SrMg2As2 in I4/mmm; PBE; density 3.84 g/cm³; energy above competing phases 117 meV/atom; cohesive energy 2.96 eV/atom
nickel beryllium hydride Ni2BeH in #119; r2SCAN; density 6.83 g/cm³; cohesive energy 4.06 eV/atom; states at Fermi level 0.357 per eV per atom
Pb2MnSiO6 in #4; r2SCAN+U; net magnetic moment 0.00 μB/atom
europium cadmium bromide EuCdBr4 in #10; r2SCAN+rVV10; formation energy -1.63 eV/atom
Fr2CoO3 in C2/m; r2SCAN+U; volume 23.3 Å³/atom
Cu2NiO3 in Pmmn; r2SCAN; formation energy -0.86 eV/atom
Ba-Pt compound BaPt2 in #227, element: H; r2SCAN; mean binding energy of the H that fills it 0.09 eV
Pb2LuTaO6 in C2/c; r2SCAN; formation energy -2.59 eV/atom
lithium copper titanium sulfide LiCu3TiS4 in #42; r2SCAN+rVV10; density 3.91 g/cm³; energy above competing phases 27 meV/atom; cohesive energy 4.40 eV/atom
copper cobalt chromium sulfide CuCoCr4S8 in #216; r2SCAN; volume 17.1 Å³/atom
Fe2AsSe3 in C2/m; r2SCAN+rVV10; volume 16.3 Å³/atom
scandium zirconium copper phosphide Sc2Zr2CuP4 in #187; r2SCAN; volume 17.6 Å³/atom
Tl2TeCl4 in #123; HSE06; computed least direct gap 2.06 eV
ScNbGe in I4/mmm; r2SCAN; largest atomic moment 0.18 μB; magnetisation 0.00 T; size of the spin polarisation at Fermi level 0.0 %; lead of parallel spins over the best other order -4 meV per magnetic atom
barium iridium platinum germanide BaIrPtGe2 in #129; r2SCAN; volume 21.9 Å³/atom
lanthanum nickel oxide La2Ni2O5 in #123; r2SCAN; largest atomic moment 1.35 μB; magnetisation 0.00 T; lead of parallel spins over the best other order -70 meV per magnetic atom
rubidium gold silicide Rb2Au2Si in #227; PBE; volume 34.6 Å³/atom
Y2CI2 in #164; PBE; formation energy -0.91 eV/atom
sodium ruthenium oxide NaRuO3 in #52; r2SCAN; net magnetic moment 0.20 μB/atom
thallium(I) chloride in #194; r2SCAN+rVV10; volume 31.7 Å³/atom; vs measured: TlCl (Pm-3m): volume = 29.68 Å³/atom (diffraction)
sodium uranium fluoride Na2UF6 in #162; r2SCAN+U; formation energy -3.57 eV/atom
wurtzite-derived Mg2SbN3; r2SCAN+rVV10; formation energy -0.58 eV/atom
LiCrSi2O6 in C2/c; r2SCAN+U; density 3.43 g/cm³; energy above competing phases -8 meV/atom
Hf6FeTe2 in P-62m; r2SCAN; density 12.51 g/cm³; energy above competing phases 28 meV/atom; cohesive energy 5.67 eV/atom; states at Fermi level 0.51 per eV per atom